First-principles data

Crystal & Space group & Theory & Remark & Volume per atom [Å^3/atom] & experiment \\
\hline
rock salt MgS & - & PBE & - & 17.9 & volume = 17.61 Å³/atom (diffraction) \\
C54 TiSi$_2$ & Fddd & r2SCAN-L & - & 14.0 & volume = 14.14 Å³/atom (diffraction) \\
Co$_3$S$_4$ & Fd$\bar{3}$m & PBE & - & 14.3 & volume = 14.84 Å³/atom (diffraction) \\
K4Ge(P2S6)2 & C2/c & vdW-DF3-opt2 & - & 24.9 & volume = 25.91 Å³/atom (293 K, diffraction) \\
SnF$_4$ & I4/mmm & PBE+D3 & - & 14.0 & volume = 13.01 Å³/atom (diffraction) \\
potassium red bronze (KMo$_3$O$_9$) & - & LAK & - & 13.7 & volume = 13.59 Å³/atom (diffraction) \\
hexagonal close-packed Mg & - & PBE0 & - & 22.7 & volume = 23.24 Å³/atom (diffraction) \\
beta-K2SO4-type Ba$_2$SiO$_4$ & - & SCAN & - & 15.9 & volume = 15.84 Å³/atom (diffraction) \\
Heusler Rh2CuSn & Fm-3m & optB88-vdW & - & 15.0 & volume = 14.51 Å³/atom (diffraction) \\
NbIr & P4/mmm & RPBE & - & 16.3 & volume = 15.65 Å³/atom (diffraction) \\
Cs$_2$MgGe$_3$Se$_8$ & P2$_1$2$_1$2$_1$ & BLYP & it relaxed far from the starting structure & 39.3 & volume = 30.95 Å³/atom (293 K, diffraction) \\
GdVO4 & I41/amd & r2SCAN+D3 & - & 13.6 & volume = 13.86 Å³/atom (293 K, diffraction) \\
bismite (Bi$_2$O$_3$) & - & revPBE & - & 18.3 & volume = 16.47 Å³/atom (diffraction) \\
GaNb4S8 & F-43m & PBE+D3 & - & 18.8 & volume = 19.15 Å³/atom (50 K, diffraction) \\
CaZnOS & P6$_3$mc & vdW-DF3-opt2 & - & 17.2 & - \\
Ti5Si3 & P63/mcm & r2SCANh & - & 15.2 & volume = 15.57 Å³/atom (diffraction) \\
BaCuTeF & P4/nmm & LDA & - & 21.2 & - \\
YCo3B2 & P6/mmm & BEEF-vdW & - & 11.0 & volume = 11.01 Å³/atom (diffraction) \\
galena (PbS) & - & PBE & - & 27.1 & volume = 25.98 Å³/atom (200 K, diffraction) \\
spinel MnCr$_2$S$_4$ & - & optB88-vdW & - & 18.1 & volume = 18.45 Å³/atom (diffraction) \\
zinc-blende AlP & F-43m & MACE-MPA-0 (a learned potential that was trained on PBE), at its own relaxed structure and not DFT's & - & 20.7 & - \\
spinel CdCr$_2$O$_4$ & - & PBE & - & 11.7 & volume = 11.34 Å³/atom (diffraction) \\
AgSbO3 & Fd-3m & vdW-DF-cx & - & 13.7 & volume = 13.44 Å³/atom (298 K, diffraction) \\
Zn2SiO4 & R-3 & HSEsol & - & 12.2 & volume = 12.46 Å³/atom (diffraction) \\